Computed values

Compound, Symmetry, System, Theory, Calculated band gap [eV], expt.
InAlN2 (indium aluminum nitride), P3m1, "(11-20)-oriented surface, 9.9 Å thick film", HSE06@PBE, 2.1, "Al0.5In0.5N (alloy, wurtzite, P63mc): optical gap 2.56 eV (film, sputtered on sapphire, degenerate n-type 10^20-10^21 cm-3, Burstein-Moss shifted)"
LaIrP (lanthanum iridium phosphide), I41md, "(110)-oriented surface, 5.8 Å thick film", r²SCAN+D3(BJ)-ATM, 0.0, "bulk LaIrP (I41md): band gap 0 eV (a metal, no gap)"
Ga6Al2In4As3Sb9, Cm, -, PBE0, 1.2, -
hafnium silicate, F-43m, -, HSE06@PBE, 6.4, HfSiO4 (amorphous): band gap 6.0 eV
Mg2Hg2ZnTe5 (magnesium mercury zinc telluride), Cm, -, PBE0@PBE, 2.1, -
fluorite ceria, -, "(111)-oriented surface, 9.3 Å thick film", DFT-HSE06, 3.6, "bulk CeO2 (fluorite, Fm-3m): band gap 3.2 eV (single crystal, UV-visible absorption)"
Li4Zn4SbP3, P-43m, -, HSE06@PBE, 1.1, -
SnMgO2 (tin magnesium oxide), P21/m, "(010)-oriented surface, 7.0 Å thick film", HSE06@PBE, 2.7, -
BiSbTe3, P2/m, "sheet, 1L", HSE06@PBE, 1.2, -
wurtzite tin carbide, -, -, DFT-HSE06, 1.6, -
Pb3S2Se, I4/mmm, "(110) surface, 11.9 Å film", PBE0@PBE, 2.2, -
HfTiGe2Si2, F222, "(110)-oriented surface, 6.4 Å thick film", DFT-r2SCAN, 0.0, -
chalcopyrite copper gallium diselenide, -, "(110)-oriented surface, 7.9 Å thick film", DFT (LDA), 1.2, "bulk CuGaSe2 (chalcopyrite, I-42d): band gap 1.67 eV"
RuCoGeSi, P21, "(100) surface, 9.2 Å film", DFT-r2SCAN, 0.0, -
orthorhombic tridymite (silica), C2221, "(110)-oriented surface, 4.3 Å thick film", HSE06@PBE, 7.4, "bulk SiO2 (amorphous, fused silica): band gap 9.0 eV (298 K)"
rock-salt SrTe, Fm-3m, "(110) surface, 4.7 Å film", PW91, 2.3, bulk SrTe (Fm-3m): smallest direct gap 3.6 eV (optical spectroscopy)
LiCuClBr, P3m1, "(11-20)-oriented surface, 5.8 Å thick film", DFT-PBEsol, 2.5, -
Na4MoWO8 (sodium molybdenum tungsten oxide), F-43m, -, HSE06@PBE, 6.3, -
chalcopyrite silver aluminum telluride, -, "(110)-oriented surface, 13.2 Å thick film", SCAN, 1.6, bulk AgAlTe2 (I-42d): band gap 2.27 eV
fluorite magnesium fluoride, -, -, DFT-PBE, 6.2, MgF2 (P42/mnm): optical gap 11.8 eV (single crystal)
Sn8Se7S, Cm, -, DFT-r2SCAN, 0.8, -
SrVN2 (strontium vanadium nitride), P21/c, -, DFT-PBE, 0.2, -
MgCd2ZnS4 (magnesium cadmium zinc sulfide), P3m1, -, HSE06@PBE, 2.7, -
Cd3SeTe2, Imm2, -, DFT (LDA), 0.3, -
Li2CS3, C2/c, -, DFT-PBE, 1.5, -
SnPt2S6 (tin platinum sulfide), C2/m, "sheet, number of layers: 2", HSE06@PBE, 2.1, -
zinc-blende GaP, F-43m, -, DFT-HSE06, 2.3, band gap 2.26 eV (approximate)
β-gallium selenide, P63/mmc, "sheet, number of layers: 4", PBEsol+D3(BJ), 1.0, "GaSe (P63/mmc): optical gap 3.3 eV (nanostructure, 1 layer, cathodoluminescence)"
delta′-Ti2N, I41/amd, "(110) surface, 10.2 Å film", DFT-PBEsol, 0.0, -
cubic lithium sulfide, -, -, HSE06@PBE, 4.3, -
NaLiTa2O6, R3, -, r²SCANh, 6.0, -
cubic rubidium hexabromostannate, -, "(111)-oriented surface, 12.7 Å thick film", DFT-PBE, 1.5, -